[SCAN] AlIrMgRh in F-43m, #216: formation energy = -0.95 eV/atom
[HSE06] HgMg2SeTe2 in C222, #21: formation energy = -0.77 eV/atom
[r²SCAN+rVV10] CTe2 in P42/mnm, #136: ρ = 4.143 g/cm³, nearest-neighbor distance averaged over all atoms = 1.905 Å, unit cell dimension a = 6.842 Å, lattice constant c = 4.577 Å, average first-shell bond length around the Te site = 1.905 Å
[r2SCAN] Co2C in Pbcn: cell volume per atom = 8.9 Å³/atom; vs lab value: Co2C (Pnnm): volume = 9.38 Å³/atom (diffraction)
[MACE-MPA-0 (machine-learned potential)] AlPSeZn in R3m, #160: bulk modulus B = 75 GPa
[r2SCAN] LaPtGe2 in Cmcm, +2.4% uniaxial strain along [010]: cell volume per atom = 21.3 Å³/atom
[LDA (VWN)] Cu2AuSn in Cmmm, on the lattice of Cu2InSn: N(E) within ~0.2 eV of EF = 0.363 states/eV per atom
[optPBE-vdW] Heusler Co2FeSi, +1.8% shear, axes [001] and [110] (remark: doubtful: the average over energy may be far from the value at the Fermi level itself, and can even change the other way): N(E) within ~0.2 eV of EF = 1.214 states/eV per atom